Simulation summary

According to PBE+U, orthorhombic MgCoO2 (Pmn21, #31) has a maximum spin magnetic moment on a single atom of 2.663 μB.
At the GFN1-xTB (tight binding) level, a sheet of PtSe2 (remark: without LO-TO splitting) shows a highest phonon wavenumber at q = 0 (without LO–TO splitting) of 218 cm⁻¹.
At the DFT (PBE) level, hexagonal CoBC (P-6m2, #187) (under 1.5 GPa) shows a net spin moment of 0.55 μB per atom.
According to r2SCAN meta-GGA, orthorhombic SrCoOTe (Cmcm, #63) (remark: doubtful) has a near-E_F spin polarization of -38.10 %.
At the CHGNet 0.3.0 (machine-learned potential) level, L12 Ni3Fe (Pm-3m, #221) shows an incompressibility of 119 GPa.
At the DFT (PBE) level, tetragonal Ta5Ni4Si4 (I4/m, #87) shows an E_f of -0.63 eV/atom.
According to r2SCAN+SOC, orthorhombic RhCu5Al6 (Pmmm, #47) (remark: doubtful) has an average DOS within approximately ±0.4 eV of the Fermi level of 0.213 states/eV per atom.
According to DFT (PBEsol), NaAsNBr (R3m) (on the lattice of NaAsNCl) has a m_h* (harmonic average over directions) of 0.598 m₀.
At the PET-OMat-S (machine-learned potential) level, monoclinic GaAl3Sb2As2 (Pm, #6) (under uniaxial strain of +2% in the [010] direction, other dimensions fixed) shows a min. optical phonon freq. at Γ (imag. as negative) of 53.91 cm⁻¹.
According to DFT-LDA, RbIn3C5 (Amm2) (remark: doubtful: it includes the strain energy of another functional's geometry) has an E_f of 0.90 eV/atom.
According to DFT (PBEsol), cubic Mg3PCl3 (Pm-3m, #221) has an E_f of -1.43 eV/atom.
According to HSE06@PBE, SiO2 (P6222) has a calculated smallest direct gap of 7.728 eV. In the lab, SiO2 (P42/mnm) shows an optical gap of 8.75 eV (single crystal, 290 K, optical absorption threshold).
At the optB88-vdW level, SnGe7Si2 (R3m) (+1% biaxial strain in the (0001) plane) (remark: doubtful) shows an average DOS within approximately ±0.2 eV of the Fermi level of 0.039 states/eV per atom.
According to DFT (PBE), tetragonal Pb2HfTiO6 (P4mm, #99) (biaxially strained by +1.6% in the (001) plane) has a volume per atom of 13.9 Å³/atom.
At the WC level, trigonal Bi2SbSe3 (P-3m1, #164) shows an average DOS within approximately ±0.2 eV of the Fermi level of 0.565 states/eV per atom.
At the MACE-MPA-0+D3(BJ) (machine-learned potential) level, monoclinic CaPbZrTiO6 (Pm, #6) (biaxially strained by +3% in the (010) plane) shows an energy relative to the unstrained structure of 8.933 meV per atom and a mean in-plane stress (negative in compression) of 3.220 GPa.